DFT-PBEsol predicts that Mg₂In₂O₅ in P6₃/mmc has a single-crystal elastic constant C33 of 203.3 GPa, a single-crystal elastic constant C44 of 44.66 GPa, a Poisson's ratio (Hill) of 0.354, a speed of sound (longitudinal, polycrystalline) of 6.197 km s⁻¹, a transverse acoustic velocity vT in polycrystalline form of 2.944 km s⁻¹ and a θD from elastic constants of 419.7 K.
SevenNet-l3i5 (machine-learned potential) predicts that ordered In₀.₅Sc₀.₅N in P3m1 has a Hill shear modulus of 48.96 GPa, a Young's modulus (Voigt–Reuss–Hill average) of 130.8 GPa, a frequency of the highest optical mode at Γ in the computed cell of 542.6 1/cm, a configurational energy relative to the ordered P-3m1 structure containing 50% unlike pairs of 2.366 meV/atom, a Poisson's ratio (Hill) of 0.336 and a speed of sound (longitudinal, polycrystalline) of 6.049 km s⁻¹.
DFT (LDA) gives LiSbO₂ in P2₁/m (remark: doubtful) an electron effective mass m* of 0.96 m0.
r2SCAN+SOC predicts that Pd8Ge2Bi in C2/m has a calculated bandgap of 0.00 eV.
SOGGA predicts that Ti₂Mo₂SSe₇ in P3m1 (remark: doubtful: it includes the strain energy of another functional's geometry) has an E_f of -0.86 eV per atom.
DFT-PBEsol predicts that Cs₄K₂SbP in P-6m2 (uniaxial strain ε = -1% along [0001]) (remark: doubtful: the gap is so narrow that the bands may be inverted) has an electron effective mass m* of 0.16 m0.
Experiment gives unstrained Cu2HfP2 (P-3m1) a = 3.799, c = 6.16 Å (powder). DFT-r2SCAN predicts that Cu₂HfP₂ in P-3m1 (under biaxial strain of -0.5% in the (0001) plane) has an a-axis lattice constant of 3.763 Å, a cell parameter along the c axis of 6.156 Å, a ρ of 8.085 g/cm³, a nearest-neighbor distance averaged over all atoms of 2.364 Å, a minimum first-shell distance around P of 2.292 Å and a longest P–neighbour distance in the first coordination sphere of 2.652 Å.
AM05 predicts that AuZn2Ga in P4/mmm has a 589 nm reflectivity of 74.01 %, a RI at 589 nm of 2.693, an Im(ñ) at 589 nm of 5.273, a RI at 193 nm of 0.755 and an Im(ñ) at 193 nm of 1.777.